HSE06 run on tetragonal Li2CdSiSe4 in I-4, no. 82 finished: volume per atom = 24.3 A^3/atom
PET-OMAD-S+D3(BJ) (machine-learned potential) run on orthorhombic Be2SeS in Imma, no. 74 finished: volume per atom = 15.8 A^3/atom
PBEsol run on rhombohedral BaAuZnIn in R3m, no. 160 finished: volume per atom = 26.9 A^3/atom
SevenNet-l3i5+D3(BJ) (machine-learned potential) run on trigonal Al3B3As4Sb2 in P3m1, no. 156, +1.5% biaxial strain parallel to (0001) finished: volume per atom = 19.5 A^3/atom
r2SCAN run on hexagonal AuF3 in P6_322, no. 182 finished: volume per atom = 14.4 A^3/atom
HSE06 run on cubic YScPtPd in F-43m, no. 216 finished: volume per atom = 19.6 A^3/atom
MACE-MPA-0 (machine-learned potential) run on NaScPb2O6 in R3 finished: volume per atom = 13.9 A^3/atom
r2SCAN run on Rb2SBr4I2 in C2/m finished: volume per atom = 35.2 A^3/atom
rVV10 run on antiperovskite Co3MgC in Pm-3m, no. 221 finished: volume per atom = 10.9 A^3/atom
r2SCAN run on monoclinic Sr2CaSnTe2Se2 in P2/m, no. 10 finished: volume per atom = 32.3 A^3/atom
LDA run on tetragonal AlBN2 in P-4m2, no. 115, at 5 GPa finished: volume per atom = 7.7 A^3/atom
PET-OMAD-S (machine-learned potential) run on rhombohedral Zr3N4 in R-3m, no. 166, -1.6% biaxial strain parallel to (0001) finished: volume per atom = 11.8 A^3/atom [expt.: unstrained Zr3N4 (I-43d): volume 10.94 Å³/atom (diffraction)]
SG4 run on PtCoO2 in R-3m finished: volume per atom = 10.1 A^3/atom
WC run on orthorhombic SrCu3Ag2 in Imm2, no. 44 finished: volume per atom = 17.4 A^3/atom
PBEsol run on monoclinic Bi2Se3 in P2_1/m, no. 11, -4.5% biaxial strain parallel to (100) finished: volume per atom = 29.3 A^3/atom [expt.: unstrained Bi2Se3 (R-3m): volume 28.38 Å³/atom (diffraction)]
r²SCAN+rVV10 run on tetragonal AgAl4Si in P4/mmm, no. 123 finished: volume per atom = 18.1 A^3/atom